Formula	Symmetry	Theory	Result	observed
Mg2CrN3	P-1	r2SCAN	net moment 0.2 μB per atom	-
Fe₃Si	#194	r2SCAN	net moment 1.8 μB per atom	Fe3Si (Fm-3m): net moment 1.2 μB/atom (roughly)
HfTa₂Hg	#129	r2SCAN	energy of formation 0.0 eV per atom	-
NbCoSi	#62	r2SCAN, with the LDA for the positron	positron lifetime in the perfect crystal 111 ps	-